We ran DFT (PBE) on Lu3Mn9Ni2 (Immm, orthorhombic) and found that its volume is 14.8 Å^3/atom. Experimentally, NiCr2O4 (Fd-3m) has a volume of 10.24 Å³/atom (302 K, diffraction). We ran MACE-MPA-0 (machine-learned potential) on cubic NiCr2O4 and found that its volume is 10.7 Å^3/atom.